In4Al3P6Sb [R3m], on the lattice of In4Al3As6Sb
functional: DFT (r2SCAN)
mean nearest-neighbour distance: 2.522 Å
mean P-site bond distance (CN = 4): 2.576 Å

monoclinic Co1 Ni5 [P2/m, no. 10], under biaxial strain of +1.5% in the (100) plane, other dimensions fixed
functional: DFT (PBEsol)
DOS within ~0.2 eV of EF: 1.421 states/eV per atom
degree of spin polarisation around EF: -76.80 %
maximum site-projected spin moment: 1.722 μB
ΔE vs. the undeformed cell: 7.427 meV atom⁻¹
direction-averaged in-plane stress σip (positive for tension): 7.560 GPa

orthorhombic Cd3 Ge1 S3 Te1 [Amm2, no. 38], -3% (001) biaxial strain
functional: GLLB-SC
hole effective mass mh* harmonically averaged over directions: 0.618 mₑ

tetragonal Ca3 In2 O6 [I4/mmm, no. 139]
functional: DFT (PBEsol)
RI at 193 nm: 2.204
absorption index k at 193 nm: 1.340
long-wavelength index of refraction (isotropic average): 2.081

rhombohedral Mn3 O6 W1 [R-3, no. 148]
functional: Hartree-Fock
remark: not the ground state
maximum site-projected spin moment: 4.729 μB
measured: Mn3 O6 W1 (Ni3TeO6-type, R3): ordered moment = 4.2 μB (for Mn, 5 K, neutron powder diffraction)

Ti3NbCu2 [P4/mmm]
functional: PET-OMat-S (machine-learned potential)
cell volume per atom: 15.6 Å3/atom

orthorhombic Cr1 Ru5 [Cmmm, no. 65]
functional: MACE-MPA-0 (machine-learned potential)
cell volume per atom: 13.7 Å3/atom

Ta2WSiC4 [P3m1], +2.25% biaxial strain in the (0001) plane
functional: PET-MAD-S 1.6 (machine-learned potential)
cell volume per atom: 13.2 Å3/atom

rhombohedral Ba4 Hf1 O12 Ru1 Sn2 [R-3m, no. 166]
functional: DFT (PBEsol)
cell volume per atom: 14.6 Å3/atom

MoRh3Pt4 [I4/mmm]
functional: PET-OMat-S (machine-learned potential)
E_form: -0.16 eV/atom

orthorhombic Ag3 La4 Rh1 [Pmm2, no. 25], -2.25% (100) biaxial strain
functional: DFT (PBEsol)
cell volume per atom: 25.9 Å3/atom

Ba2SnGeO6 [P4/mmm]
functional: rigid-ion Morse (force field)
cell volume per atom: 13.0 Å3/atom

orthorhombic ordered Mg0.4Zn0.6S [Imm2, no. 44], +0.5% uniaxial deformation along [010]
functional: MACE-MPA-0 (machine-learned potential)
cell volume per atom: 21.4 Å3/atom

tetragonal Pd5 Te1 V1 [P4/mmm, no. 123], -1.5% uniaxial deformation along [001]
functional: CHGNet 0.3.0 (machine-learned potential)
cell volume per atom: 17.1 Å3/atom

tetragonal Al2 Pt5 U1 [I4/mmm, no. 139]
functional: HISS
magnetization M: 0.25 μB/atom

hexagonal Ca1 O1 Te1 Zn1 [P63mc, no. 186]
functional: DFT-LDA
calculated band gap: 1.39 eV

rhombohedral B6 Nb1 W2 [R-3m, no. 166]
functional: LAK
remark: doubtful: it includes the strain energy of another functional's geometry
E_form: -0.26 eV/atom

Ba2MnO3 [P-3m1], at 4 GPa
functional: HSE03
magnetization M: 0.83 μB/atom

FeCo3 [Pmmn], at 5 GPa
functional: DFT (PBEsol)
cell volume per atom: 10.0 Å3/atom

α-PbO2-type GeO2 [Pbcn]
functional: hybrid DFT (HSE06)
longest center-to-vertex distance in the Ge coordination polyhedron: 1.934 Å

orthorhombic Bi3 In1 S6 [Cmc21, no. 36]
functional: DFT (r2SCAN)
E_form: -0.46 eV/atom

orthorhombic ordered In0.25Al0.75P [Amm2, no. 38]
functional: MACE-MPA-0 (machine-learned potential)
cell volume per atom: 22.1 Å3/atom

Sn4Si2TeSe [P-6m2]
functional: PET-MAD-S 1.6 (machine-learned potential)
E_form: 0.12 eV/atom

trigonal Nb1 S1 Se3 V1 [P3m1, no. 156]
functional: rev-vdW-DF2
calculated band gap: 0.00 eV